First-principles data

compound; symmetry; theory; result; observed
Zr3PtAl3Ge2; P-62m; DFT-r2SCAN; formation energy from the elements -0.82 eV atom⁻¹; -
Sn₄PdNi₃Sr₂; P4̄m2, No. 115; DFT-r2SCAN; "number of electrons in occupied 5p states per Sn atom 3.1; centre of gravity of the occupied Sn 5p states with respect to the Fermi energy -2.74 eV"; -
rutile VO2; P42/mnm; r2SCAN+U; volume per atom 9.9 Å³/atom; volume 9.77 Å³/atom (diffraction)
CdSrNa₂As₂; Pmc2₁, No. 26; r2SCAN with spin–orbit coupling; r2SCAN+SOC band gap 0.49 eV; -